{"formula": "WCu2Sr3O9", "sg": "P-3m1", "xc": "r²SCAN+U", "volume [Å³ per atom]": 12}
{"formula": "rock-salt CdS", "sg": "Fm-3m", "xc": "r²SCAN+rVV10", "bulk modulus [GPa]": 86, "expt.": "CdS (P63mc): bulk modulus = 62 GPa"}
{"formula": "CuSeS3", "sg": "P21", "xc": "r²SCAN+rVV10", "volume [Å³ per atom]": 20}
{"formula": "Li3CsGe4", "sg": "P-43m", "xc": "r²SCAN", "magnetic moment [μB per atom]": 0.0}
{"formula": "Cu2CdMnIn2O6", "sg": "Pm", "xc": "r²SCAN+U", "magnetic moment [μB per atom]": 0.0}
{"formula": "NbFeNiAs", "sg": "P21", "xc": "r²SCAN+rVV10", "formation energy [eV per atom]": -0.3}
{"formula": "FeF3 (ferric fluoride)", "sg": "C2", "xc": "r²SCAN+U", "volume [Å³ per atom]": 13, "expt.": "FeF3 (R-3c): volume = 12.98 Å³/atom (diffraction)"}
{"formula": "CaSc2O4 (calcium scandium oxide)", "sg": "Pnma", "xc": "r²SCAN", "density [g/cm³]": 3.92, "energy above competing phases [meV/atom]": -17, "cohesive energy [eV/atom]": 6.76, "expt.": "density = 3.89 g/cm³"}
{"formula": "ZnO (zinc monoxide)", "sg": "Pm-3n", "xc": "r²SCAN", "density [g/cm³]": 4.67, "cohesive energy [eV/atom]": 3.69, "expt.": "ZnO (wurtzite, P63mc): density = 5.675 g/cm³ (298 K, X-ray), cohesive energy = 3.76 eV per atom"}
{"formula": "Mn8Ta3Ti", "sg": "P3m1", "xc": "r²SCAN", "volume [Å³ per atom]": 14}
{"formula": "PaMn2GaSn", "sg": "I4mm", "xc": "r²SCAN", "formation energy [eV per atom]": -0.2}
{"formula": "Si3BN5", "sg": "R-3", "xc": "r²SCAN", "calculated least direct gap [eV]": 4.87}
{"formula": "Mo3O5", "sg": "P-1", "xc": "r²SCAN+U", "volume [Å³ per atom]": 12}
{"formula": "α-indium sesquiselenide", "sg": "P63mc", "xc": "r²SCAN+rVV10", "formation energy [eV per atom]": -0.7, "expt.": "In2Se3 (phase not stated): formation enthalpy = -82 kcal/mol (298 K)"}
{"formula": "half-Heusler TiRhSb", "sg": "F-43m", "xc": "HSE06, with r²SCAN's spin-orbit correction", "calculated band gap in the cell [eV]": 1.44}
{"formula": "CuInO5As", "sg": "P-1", "xc": "r²SCAN+rVV10", "volume [Å³ per atom]": 12}
{"formula": "(11-20)-oriented CoFe2Mn2 surface", "sg": "R-3m", "xc": "r²SCAN", "work function [eV]": 4.5}
{"formula": "TcSi3", "sg": "C2/c", "xc": "r²SCAN", "density [g/cm³]": 5.27, "cohesive energy [eV/atom]": 5.26, "states at Fermi level [per eV per atom]": 0.342}
{"formula": "GaIr2Os2Mn7", "sg": "I-4m2", "xc": "SCAN", "formation energy [eV per atom]": -0.3}
{"formula": "CmSI", "sg": "P21/c", "xc": "r²SCAN+rVV10", "formation energy [eV per atom]": -2.0}
{"formula": "(110)-oriented W4VSi3 surface", "sg": "I4/mcm", "xc": "r²SCAN", "work function [eV]": 4.8}
{"formula": "FeMoF6", "sg": "Imma", "xc": "r²SCAN+U", "formation energy [eV per atom]": -2.7}
{"formula": "Sn5CoNa2", "sg": "I-42d", "xc": "r²SCAN", "bulk modulus [GPa]": 42}
{"formula": "Be6Ti", "sg": "I4/mmm", "xc": "r²SCAN", "formation energy [eV per atom]": -0.1}
{"formula": "InIr2Y", "sg": "Fm-3m", "xc": "r²SCAN", "shear modulus [GPa]": 68, "Young's modulus [GPa]": 180}
{"formula": "ZrGaAuO4", "sg": "P1", "xc": "r²SCAN", "volume [Å³ per atom]": 13}
{"formula": "FeLi2O3", "sg": "C2/m", "xc": "HSE", "calculated band gap [eV]": 2.6}
{"formula": "VSn2", "sg": "Fddd", "case": "(011) surface", "xc": "GGA-PBEsol", "work function [eV]": 4.2}
{"formula": "Bi3Cs5Br10F4", "sg": "Fm-3m", "xc": "HSEsol", "formation energy [eV per atom]": -1.7}
{"formula": "NaAsN2", "sg": "I-42d", "xc": "r²SCAN", "magnetic moment [μB per atom]": 0.0}
{"formula": "HfSnGeO6", "sg": "P321", "case": "no spin", "xc": "r²SCAN+U+rVV10", "density [g/cm³]": 7.76}
{"formula": "Ga3Zn2Ge5", "sg": "P2/c", "xc": "r²SCAN", "formation energy [eV per atom]": 0.1}